intermetallic VCo₃ (P6₃/mmc, hexagonal) by OFR2 => lattice constant a 4.914 Å, lattice constant c 11.979 Å [experimental value: a = 5.032, c = 12.27 Å (diffraction)]
alpha-Fe₂O₃ (R3̄c, rhombohedral) by PBE => lattice constant a 5.007 Å, lattice constant c 13.869 Å [experimental value: a = 5.027, c = 13.732 Å (hematite (corundum type), synchrotron powder XRD refinement)]
full-Heusler Ni₂HfSn (Fm3̄m, cubic) by PBE0 => lattice constant a 6.229 Å [experimental value: a = 6.24 Å (diffraction)]
intermetallic NbCo₃ (P6₃mc, hexagonal) by r2SCAN => lattice constant a 4.724 Å, lattice constant c 15.598 Å
Tl₃AsSe₃ (R3m, rhombohedral) by revPBE+D3 => lattice constant a 9.807 Å, lattice constant c 7.112 Å [experimental value: a = 9.87, c = 7.094 Å (single crystal)]
MgCu2 (Fd-3m) by PBEsol => lattice constant a 6.934 Å [experimental value: a = 7.05 Å (cubic Laves, MgCu2 type)]
K₃B₆O₁₀Cl (R3m, rhombohedral) by rev-vdW-DF2 => lattice constant a 10.098 Å, lattice constant c 8.858 Å [experimental value: a = 10.075, c = 8.864 Å (296 K, diffraction)]
As2O5 (P212121) by rVV10 => lattice constant a 4.739 Å, lattice constant b 8.561 Å, lattice constant c 8.853 Å [experimental value: a = 4.626, b = 8.45, c = 8.646 Å (diffraction, on the paper's own axes)]